DFT results

tetragonal Ga<sub>2</sub>YZn<sub>6</sub> (P4/mmm) / r2SCAN+rVV10 / maximum directional plasma frequency ω<sub>p</sub>,max: 5.94 eV / difference between the maximum and minimum plasma frequencies: 0.14 eV
tetragonal Si<sub>2</sub>Th<sub>3</sub> (P4/mbm) / PBEsol, at 300 K with vibrations / vibrationally corrected PBEsol equilibrium volume at 300 K: 24.91 Å³/atom [observed: volume = 25.50 Å³/atom (diffraction)]
Lu2WMoN6 (Pc) / HSE / calculated minimum direct band gap: 2.28 eV / calculated SOC-corrected band gap: 2.12 eV
HfNbSb (Pnma) / r²SCAN / degree of current spin polarization (negative when minority-spin dominated): 0.0 % / smallest principal value of the plasma frequency tensor: 2.66 eV / maximum directional plasma frequency ω<sub>p</sub>,max: 3.42 eV / ρλ: 22.2 10⁻¹⁶ Ω m² / minimum ρλ over the transport axes: 18.7 10⁻¹⁶ Ω m² / ρ × λ (worst-case axis): 29.0 10⁻¹⁶ Ω m²
orthorhombic Be<sub>2</sub>Se<sub>3</sub>Zn (Imm2) / HSE / net magnetic moment μ: 0.0 μB/atom
tetragonal Bi<sub>2</sub>INdO<sub>4</sub> (P4/mmm) / BSE on r2SCAN / linear dichroism in O K-edge XAS: 1.133 Mb / Bethe-Salpeter exciton binding energy E<sub>b</sub> of the first O 1s absorption peak: -1.1 eV
rhombohedral AlBe<sub>3</sub>N<sub>3</sub> (R3m) / r²SCAN / total (electronic + ionic) dielectric constant: 14
YRuGa3 (Pm-3m) / r²SCAN / E<sub>form</sub>: -0.6 eV/atom
ThOsPO (P4/nmm) / r²SCAN / E<sub>form</sub>: -2.1 eV/atom
cubic Au<sub>2</sub>CaY (Fm-3m), wavelength: 633, thickness: 10 / GGA-PBE / chroma: 11 / total solar absorptance of a smooth, flat surface: 36 % / luminous transmittance in daylight (10 nm film): 53 % / photon-energy span of the hyperbolic band: 0.00 eV / polarization contrast in reflectance at 633 nm: 0 points
orthorhombic BrIZr (Pmn2<sub>1</sub>) / rev-vdW-DF2 / calculated density: 5.77 g/cm³
orthorhombic Si<sub>2</sub>SrZn (Cmcm) / isotropic Eliashberg theory in PBEsol / superconducting critical temperature T<sub>c</sub> from the isotropic Eliashberg equations: 0.9 K